DFT results

NiCu (Pmma), on the lattice of PtCu
functional: AM05
calculated E_gap: 0.00 eV

BaSe₃ (P4̄2₁m, No. 113), uniaxially strained by +3.6% along [100]
functional: sX-LDA
calculated E_g^dir: 1.445 eV
experiment: unstrained BaSe3 (P-421m): smallest direct gap = 1.7 eV (powder, optical absorption edge)

ordered AlP₀.₈₇₅As₀.₁₂₅ (R3m, No. 160)
functional: PET-OMAD-S (machine-learned potential)
c44: 36.93 GPa
VRH Poisson's ratio: 0.279
calculated Vickers hardness (empirical relation): 6.320 GPa
v_L (polycrystal): 7.335 km s⁻¹
transverse wave speed c_T in a polycrystalline solid: 4.060 km s⁻¹
Debye temperature from elastic wave velocities: 490.1 K

W2N (P63/mmc)
functional: DFT (r2SCAN)
remark: without LO-TO splitting
ω_max(Γ): 573 cm⁻¹

Cs₂CdSnI₆ (Fm3̄m, No. 225)
functional: hybrid DFT (HSE06)
cell volume per atom: 45.8 Å³/atom

Ag₂InGaGeO₆ (C2, No. 5)
functional: MACE-MPA-0+D3(BJ) (machine-learned potential)
transverse wave speed c_T in a polycrystalline solid: 2.316 km s⁻¹
Debye temperature from elastic wave velocities: 321.6 K

ordered Hf₀.₅Ti₀.₅Au (P4mm, No. 99)
functional: PBEsol+SOC
density of states within about 0.2 eV of the Fermi energy: 0.544 states/eV per atom
average electron speed at the Fermi level: 4.121 10⁵ m/s

Ag₂HgSiTe₂Se₂ (Pc, No. 7)
functional: MACE-MPA-0 (machine-learned potential)
B_0: 37 GPa

cooperite (PtS)
functional: DFT (LDA)
cell volume per atom: 18.0 Å³/atom
experiment: volume = 18.36 Å³/atom (diffraction)

TaNb2Mo2Rh (I4mm)
functional: hybrid DFT (HSE06)
cell volume per atom: 16.3 Å³/atom

SnGe₄Si (Imm2, No. 44), at 1.5 GPa
functional: GFN1-xTB (tight binding)
cell volume per atom: 24.7 Å³/atom

AlBiSe (P21/m)
functional: HSE06+D3(BJ)
formation enthalpy: -0.47 eV atom⁻¹

ordered In₀.₂₅Al₀.₇₅Sb (P4̄m2, No. 115), same cell size and shape as GaAl₃Sb₄
functional: HSE06@PBE
calculated E_g^dir: 1.652 eV

Ga₄Si (I4/m, No. 87)
functional: hybrid DFT (HSE06)
cell volume per atom: 17.7 Å³/atom

ordered PbS₀.₇₅Se₀.₂₅ (I4/mmm, No. 139)
functional: r2SCAN+SOC
remark: doubtful: the gap is so narrow that the bands may be crossed or inverted
calculated E_g^dir: 0.067 eV

Cs2AgBiBr6 (Fm-3m), at 1 GPa
functional: DFT (PBEsol)
B_0: 32 GPa
experiment: Cs2AgBiBr6 (Fm-3m) at ambient pressure: bulk modulus = 27.3 GPa

AcCuSeO₆ (P312, No. 149)
functional: SevenNet-l3i5+D3(BJ) (machine-learned potential)
B_0: 139 GPa

Ti₂PtAl₃ (R3̄m, No. 166)
functional: PET-OMat-S (machine-learned potential)
B_0: 136 GPa

NbWAl (Cmcm, No. 63)
functional: DFT (PBEsol)
B_0: 200 GPa

Ag2Ga2GeO6 (C2/m), at 9 GPa
functional: DFT (PBEsol)
remark: without LO-TO splitting
ω_max(Γ): 662 cm⁻¹

SnO (Pmn2₁, No. 31), (001)-plane biaxial strain: -2%
functional: rVV10
cell volume per atom: 19.5 Å³/atom
experiment: unstrained SnO (P4/nmm): volume = 17.46 Å³/atom (diffraction)

BeGaB (F4̄3m, No. 216)
functional: DFT (PBEsol)
wavenumber of the lowest-lying optical phonon at the Brillouin zone centre (negative if imaginary): 396.0 cm⁻¹

SrGeSeO₆ (P312, No. 149), same cell size and shape as SrGeTeO₆
functional: DFT (PBEsol)
wavenumber of the lowest-lying optical phonon at the Brillouin zone centre (negative if imaginary): 109.5 cm⁻¹
orientationally averaged electronic relative permittivity ε_r,∞: 3.741
long-wavelength index of refraction (isotropic average): 1.934
birefringence Δn (n_e − n_o): -0.250

ordered Sn₀.₂₅Ge₀.₇₅S₂ (P4̄, No. 81)
functional: DFT (PBEsol)
Debye temperature from elastic wave velocities: 214.8 K

ZnCo₃Al₂ (P4/mmm, No. 123), same cell size and shape as MgCo₃Al₂
functional: DFT (PBEsol)
density of states within about 0.2 eV of the Fermi energy: 0.421 states/eV per atom
isotropically averaged Drude plasma energy: 3.764 eV
bare in-plane plasma frequency ω_p,ab: 3.983 eV
c-axis Drude plasma frequency: 3.283 eV
(ρλ)_avg over directions: 15.50 10⁻¹⁶ Ω m²
in-plane ρ_0 × λ (⊥ c): 13.69 10⁻¹⁶ Ω m²

ZrW₂B₂ (I4/mmm, No. 139)
functional: hybrid DFT (HSE06)
density of states within about 0.2 eV of the Fermi energy: 0.263 states/eV per atom

Bi₂Te₃ (R3m, No. 160)
functional: HSE06+D3(BJ)
calculated E_gap: 0.70 eV
experiment: Bi2Te3 (Sb2Te3 type): band gap = 0.13 eV (single crystal, 290 K, indirect, nearly intrinsic crystal, optical transmission)

SnGe6Si (I-4)
functional: SevenNet-0 (machine-learned potential)
remark: without LO-TO splitting
ω_max(Γ): 300 cm⁻¹

ordered ThNBr₀.₅Cl₀.₅ (P4mm, No. 99)
functional: PET-MAD-S 1.6 (machine-learned potential)
mixing energy relative to ThNCl and ThNBr in the P4/nmm structure: 5.872 meV/atom

Sn₂GaO (R3m, No. 160)
functional: DFT (PBEsol)
wavenumber of the lowest-lying optical phonon at the Brillouin zone centre (negative if imaginary): 26.62 cm⁻¹

K₂SeCl₄ (I4/mmm, No. 139)
functional: AFQMC
cohesive energy E_c: 2.810 eV atom⁻¹

Sc₂Se₃ (P3̄m1, No. 164)
functional: r2SCAN+D3(BJ)
formation enthalpy: -1.92 eV atom⁻¹